{"compound": "rhombohedral CuScAl₄O₈", "space_group": "R3m, rhombohedral", "method": "AM05", "calculated band-gap energy [eV]": 1.3}
{"compound": "cubic ordered PdIn₀.₅Al₀.₅", "space_group": "Fm3̄m, cubic", "method": "HSE06 hybrid DFT", "calculated band-gap energy [eV]": 0.0}
{"compound": "3R-AgGaO₂", "system": "-1% uniaxial strain along [11-20]", "method": "HSE06 hybrid DFT", "calculated band-gap energy [eV]": 2.0, "observed": "unstrained AgGaO2 (α, R-3m): band gap = 2.4 eV"}
{"compound": "monoclinic ordered KAuI₁.₅Cl₀.₅", "space_group": "Cm, monoclinic", "method": "HSE06 hybrid DFT", "calculated band-gap energy [eV]": 4.0}
{"compound": "ZrSnO4", "space_group": "I-4m2", "system": "+1.6% biaxial strain in the (001) plane", "method": "r2SCAN meta-GGA", "calculated band-gap energy [eV]": 3.7}
{"compound": "rhombohedral ordered Mg₀.₅Zn₀.₅S₀.₆₂₅Se₀.₃₇₅", "space_group": "R3m, rhombohedral", "method": "HISS", "calculated band-gap energy [eV]": 3.4}
{"compound": "monoclinic Rb₂CaThS₄", "space_group": "P2/m, monoclinic", "method": "DD-r²SCANH+SOC", "calculated band-gap energy [eV]": 4.1}
{"compound": "MgTa2Sn", "space_group": "P4/mmm", "method": "r2SCAN meta-GGA", "calculated band-gap energy [eV]": 0.0}
{"compound": "Ba6ZrO8", "space_group": "Fm-3m", "method": "HSEsol", "calculated band-gap energy [eV]": 4.0}
{"compound": "InAlPSb", "space_group": "Pmm2", "method": "AM05", "calculated band-gap energy [eV]": 0.3}
{"compound": "monoclinic CsNaZnS₂", "space_group": "C2/c, monoclinic", "method": "HSE06 hybrid DFT", "calculated band-gap energy [eV]": 3.5}
{"compound": "rhombohedral SrCdAsI", "space_group": "R3̄m, rhombohedral", "method": "LDA (VWN)", "calculated band-gap energy [eV]": 0.5}
{"compound": "SC16 AlAs", "system": "on the lattice of GaAs", "method": "HSE06 hybrid DFT", "calculated band-gap energy [eV]": 1.0, "observed": "unstrained AlAs (F-43m): band gap = 2.15 eV (300 K)"}
{"compound": "monoclinic ordered Ag₂Si₀.₅Ge₀.₅Se₃", "space_group": "Cm, monoclinic", "method": "vdW-DF3-opt2", "calculated band-gap energy [eV]": 0.0}
{"compound": "trigonal CaGaGeH", "space_group": "P3m1, trigonal", "system": "on the lattice of CaAlGeH", "method": "HSE06 hybrid DFT", "calculated band-gap energy [eV]": 0.9}
{"compound": "tetragonal Ag₂CdGeTe₄", "space_group": "I4̄2m, tetragonal", "method": "HSE06 hybrid DFT", "calculated band-gap energy [eV]": 0.5}
{"compound": "ilmenite-type MgSnO₃", "space_group": "R3̄, rhombohedral", "method": "HSEsol", "calculated band-gap energy [eV]": 4.4, "observed": "MgSnO3 (phase not stated): optical gap = 3.38 eV (film, direct allowed, spray-deposited from 1:1 Mg:Sn solution, annealed at 500 C, Tauc plot)"}
{"compound": "hexagonal BN", "space_group": "P6̄m2, hexagonal", "system": "+1.5% uniaxial strain along [0001]", "method": "HSE06 hybrid DFT", "calculated band-gap energy [eV]": 5.7, "observed": "unstrained BN (P-6m2): optical gap = 6.04 eV (deep-UV cryogenic micro-photoluminescence of the exciton)"}
{"compound": "tetragonal Sc₄AgZn", "space_group": "P4/mmm, tetragonal", "method": "HSE06 hybrid DFT", "calculated band-gap energy [eV]": 0.0}
{"compound": "cubic Ba₂LuTaO₆", "space_group": "Fm3̄m, cubic", "method": "BEEF-vdW", "calculated band-gap energy [eV]": 3.6}
{"compound": "rhombohedral HfCoGe₂Si₂", "space_group": "R3m, rhombohedral", "method": "PBEsol+DMFT", "calculated band-gap energy [eV]": 0.0}
{"compound": "hexagonal Ti₄CuInC₂", "space_group": "P6̄m2, hexagonal", "method": "MS-B86bl", "calculated band-gap energy [eV]": 0.0}
{"compound": "monoclinic SnSTe", "space_group": "C2/m, monoclinic", "system": "+1.6% biaxial strain in the (100) plane", "method": "HSE06 hybrid DFT", "calculated band-gap energy [eV]": 0.0}
{"compound": "orthorhombic LaYAg₂", "space_group": "Amm2, orthorhombic", "method": "HSE06 hybrid DFT", "calculated band-gap energy [eV]": 0.0}